Calculated properties

Within r²SCAN, HgZn2CdSSe3 in Cm, #8 (+1.5% biaxial strain parallel to (001)) is found to have a volume of 25.2 Å³ per atom.
Within BEEF-vdW, KFeO3 in R3, #146 is found to have a volume of 13.9 Å³ per atom.
LiZrIrSn in F-43m was studied in AM05, where its volume equals 16.5 Å³ per atom.
Within rev-vdW-DF2, LaPtGe2Sn in I4mm, #107 is found to have a volume of 23.0 Å³ per atom.
γ-Si3N4 in Fd-3m, #227 was studied in r²SCAN, where its volume equals 8.3 Å³ per atom. Measurements on Si3N4 (P63/m) find a volume of 10.42 Å³/atom (diffraction).
Ba2LaNbO6 in C2/m (-1% uniaxial strain along [010]) was studied in vdW-DF-C09, where its volume equals 15.9 Å³ per atom. In experiments on unstrained Ba2LaNbO6 (C2/m), the volume is 15.61 Å³/atom (300 K, diffraction).
Within PBEsol+U, Na2POF5 in Imm2, #44 is found to have a volume of 14.5 Å³ per atom.
Within GGA-PBEsol, YCu3Ge in P4mm is found to have a volume of 15.9 Å³ per atom.